1. Ge5Se2Te3 in R-3m: r2SCAN (remark: doubtful: the gap is so narrow that the bands may be inverted) hole effective mass (harmonic mean over directions) 0.019 m₀
2. V3NiO4F4 in Ama2: PBE+U atomic volume 11.4 Å^3/atom
3. trigonal ordered Cd0.5Zn0.5Te in No. 156, +2% biaxial strain in the (0001) plane: r2SCAN atomic volume 32.7 Å^3/atom
4. orthorhombic ordered Ge0.5Sn0.5O2 in No. 65: PBE0 computed energy band gap 3.09 eV
5. LiBiTeO6 in Imma, +1% biaxial strain in the (001) plane: PET-OMat-S+D3(BJ) (machine-learned potential) strain energy per atom 1.748 meV atom⁻¹, direction-averaged in-plane stress σ_ip (positive for tension) 1.705 GPa
6. tetragonal ordered InP0.2As0.8 in No. 82, -3% uniaxial strain along [100]: GFN1-xTB (tight binding) strain energy per atom 2.452 meV atom⁻¹, stress along the uniaxial loading direction (positive for tension) -0.926 GPa
7. monoclinic ordered HfS0.25Se1.5Te0.25 in No. 6, +1.2% biaxial strain in the (001) plane: PBE+D3(BJ) atomic volume 25.0 Å^3/atom
8. rock-salt InP in Fm-3m, on the lattice of InAs: PET-MAD-S 1.6 (machine-learned potential) (remark: without LO-TO splitting) highest Γ-point phonon frequency 58 cm^-1; vs expt.: unstrained InP (zinc blende, F-43m): highest zone-centre phonon = 302 cm⁻¹ (confocal micro-Raman)
9. rhombohedral ordered GeSe0.5Te0.5 in No. 166: PET-OMAD-S (machine-learned potential) lowest zone-center optical phonon frequency (negative if imaginary) -74.74 cm^-1
10. LaTe3, two-dimensional structure: HSE06 (remark: doubtful: this k-mesh is coarse for a metal) work function φ 5.82 eV
11. YSc2Al3N6 in C2/m, +1% biaxial strain in the (001) plane: PBEsol lowest zone-center optical phonon frequency (negative if imaginary) -140.7 cm^-1, direction-averaged optical dielectric constant 8.081, orientationally averaged refractive index in the long-wavelength limit 2.843
12. KSbO2S in P4mm, +4.5% shear strain between [001] and [110]: PBE strain energy per atom 3.002 meV atom⁻¹, shear stress 1.082 GPa
13. In4BP3Sb2 in R3m: PBEsol atomic volume 26.0 Å^3/atom
14. cubic Pb2TiSiO6 in No. 225: PBEsol bulk modulus 206 GPa
15. wurtzite BeO, +3% uniaxial strain along [0001]: SevenNet-l3i5 (machine-learned potential) strain energy per atom 8.238 meV atom⁻¹, stress along the uniaxial loading direction (positive for tension) 12.41 GPa
16. monoclinic ordered Sn0.125Si0.875C in No. 6, +1.5% biaxial strain in the (001) plane: SCAN hole effective mass (harmonic mean over directions) 0.653 m₀
17. ZrSi5C6 in P3m1: optB88-vdW hole effective mass (harmonic mean over directions) 0.269 m₀
18. rock-salt PbSe in No. 225: MS2 G_Hill 30.25 GPa, E_VRH 76.57 GPa, elastic modulus C11 138.9 GPa, elastic modulus C12 12.28 GPa, elastic modulus C44 17.53 GPa; vs expt.: shear modulus = 25.4 GPa, Young's modulus = 64.3 GPa (polycrystal, resonant ultrasound spectroscopy), C11 = 124 GPa (300 K), C12 = 19.3 GPa (rock salt, 298 K), C44 = 16 GPa (cubic)
19. monoclinic ordered Cd0.25Hg0.25Zn0.5S in No. 8: TPSS computed E_g^dir 1.056 eV
20. cubic antiperovskite Ca3PbO: MACE-MPA-0 (machine-learned potential) bulk modulus 53 GPa
21. zinc-blende AlAs in No. 216, +1% biaxial strain in the (001) plane: PBE (remark: doubtful: the result may have an error that comes from the set-up or the analysis) electron effective mass m* 0.35 m₀; vs expt.: unstrained AlAs (F-43m): electron mass = 0.35 m_e (density-of-states, approximate)
22. beta-MgCl2: rVV10 bulk modulus 25 GPa
23. tetragonal SrMnSbF in No. 129, +3% uniaxial strain along [001]: TPSS maximum spin magnetic moment on a single atom 3.641 μB
24. tetragonal NaLaHf2O6 in No. 123: MACE-MPA-0+D3(BJ) (machine-learned potential) G_Hill 80.09 GPa, E_VRH 209.1 GPa, elastic modulus C11 330.4 GPa, elastic modulus C12 80.79 GPa, elastic modulus C13 111.5 GPa, elastic modulus C33 343.5 GPa